Computed values

## GdAgGe in P-62m, +1.6% biaxial strain in (0001), no Poisson relaxation
LDA results
net magnetic moment μ: 2.34 Bohr magnetons per atom

## rutile-type nickel(II) fluoride
PBEsol results
lowest zone-center optical phonon frequency (negative if imaginary): 69.57 cm^-1

## Fe13Co3 in P4/mmm
PET-OMat-S (machine-learned potential) results
formation energy per atom: -0.03 eV/atom

## MgHgI4 in P-4m2, biaxial ε∥ = +1.5%, (001) plane
GW (G0W0@LDA) results
computed minimum direct band gap: 2.869 eV

## Zr3N2 in R-3c
PBE results
atomic volume: 14.5 Å³ per atom

## CoNiSi2 in Pmm2
PBE results
theoretical density: 6.300 g/cm3
mean nearest-neighbor separation: 2.355 angstrom
lattice constant a: 2.892 angstrom
unit-cell edge length b: 3.339 angstrom
cell length c: 4.744 angstrom
mean bond length between the Si site and its 6 nearest neighbours: 2.367 angstrom

## WMoO6, sheet, +1.5% biaxial strain in its plane
HSE06 results
computed Eg: 1.00 eV

## Mo4S5Se3 in Pm, Pm configuration, 55% heteroatomic pairs
PBE+D3(BJ) results
formation energy per atom: -0.89 eV/atom

## AgAsF4 in Cmmm
PBE results
directionally averaged hole effective mass (harmonic mean): 0.872 m₀

## Ga2AlSb3 in C2/m, -1% biaxial strain in the (001) plane
PET-OMat-S (machine-learned potential) results
energy relative to the unstrained structure: 1.514 meV per atom
avg. in-plane stress (+ = tension): -1.037 GPa

## CdPbSeTe in P3m1, at the lattice parameters of CdHgSeTe
PBE results
mean nearest-neighbor separation: 2.768 angstrom
mean bond length between the Pb site and its 4 nearest neighbours: 2.992 angstrom

## wurtzite gallium(III) arsenide in P6_3mc
PBEsol results
theoretical density: 5.286 g/cm3
mean nearest-neighbor separation: 2.450 angstrom
lattice constant a: 3.993 angstrom
cell length c: 6.582 angstrom
mean bond length between the Ga site and its 4 nearest neighbours: 2.453 angstrom
lab value: a = 3.989, c = 6.564 Å (powder); GaAs (cubic, F-43m): density = 5307 kg/m³ (single crystal)

## Sn3SiO8 in R-3, under uniaxial strain of +3% in the [11-20] direction
LDA results
electron effective mass m*: 0.17 m₀

## MnCoB8 in P2/m, +3% biaxial strain in (001), no Poisson relaxation
vdW-DF-cx results
net magnetic moment μ: 0.06 Bohr magnetons per atom

## ZrPtGe2Si2 in C2
MACE-MPA-0 (machine-learned potential) results
lowest zone-center optical phonon frequency (negative if imaginary): -64.32 cm^-1

## zirconium mononitride in P6_3/mmc, -1.5% biaxial strain in (11-20), no Poisson relaxation
PBEsol results
density of electronic states g(E) within roughly 0.2 eV on either side of the Fermi level: 0.248 states/eV per atom
energy relative to the unstrained structure: 11.50 meV per atom
avg. in-plane stress (+ = tension): -10.54 GPa

## C15 ZrMn2 in Fd-3m
PBE results
density of electronic states g(E) within roughly 0.2 eV on either side of the Fermi level: 1.078 states/eV per atom
spin polarisation near the Fermi level: 41.83 %
maximum atom-resolved spin moment: 0.926 μ_B

## Se2S in C2, biaxial ε∥ = -1%, (001) plane
LDA (VWN) results
computed Eg: 0.76 eV

## ZrTiMo4N6 in P-3m1
PET-OMAD-S (machine-learned potential) results
lowest zone-center optical phonon frequency (negative if imaginary): 96.58 cm^-1

## ZrCr4N5 in I4/mmm
PET-OMat-S (machine-learned potential) results
remark: without LO-TO splitting
highest phonon wavenumber at q = 0 (without LO–TO splitting): 611 cm^-1

## PtCuAl4 in Cmmm, external pressure of 12 GPa
PBE results
density of electronic states g(E) within roughly 0.2 eV on either side of the Fermi level: 0.321 states/eV per atom

## Zr4Nb2C3N3 in P3m1
PET-OMat-S (machine-learned potential) results
formation energy per atom: -1.21 eV/atom

## W3Se5Te, isolated sheet
r2SCAN results
mean nearest-neighbor separation: 2.554 angstrom
height difference Δz between the highest and lowest atoms: 3.573 angstrom
lattice constant a: 3.356 angstrom
unit-cell edge length b: 17.41 angstrom
mean bond length between the W site and its 6 nearest neighbours: 2.569 angstrom

## zeta phase FeZn13
PW91 results
computed Eg: 0.00 eV